compound; symmetry; theory; volume [Å³/atom]; lab value
HfTiMo; Imma; GGA-PBE; 18.3; -
LuAlO3 (lutetium aluminum oxide); P63/mmc, No. 194; GGA-PBE; 11.6; -
NbCoB (niobium cobalt boride); Pnma, No. 62; r²SCAN; 10.8; -
anatase-type ZrO2; I41/amd; r²SCAN; 14.4; ZrO2 (P21/c): volume 11.72 Å³/atom (diffraction)
Mn2NiO6Sb; P1, No. 1; r2SCAN+U; 10.9; -
PdTh2O5 (palladium thorium oxide); C2/m, No. 12; r²SCAN; 14.3; -
Mn4FeSb4; Imm2; r²SCAN; 19.8; -
Lu2O6S; C2/c, No. 15; r2SCAN+rVV10; 11.1; -
ordered Rb0.5Li0.5MnP; P4/nmm, No. 129; r2SCAN+rVV10; 19.9; -
ordered LaZr0.5Ti0.5O3; P21/c, No. 14; r²SCAN; 13.5; -
MgNiS4; P21/c; r²SCAN; 17.1; -
Cs2Pb2Te3 (cesium lead telluride); I213, No. 199; r²SCAN; 57.5; -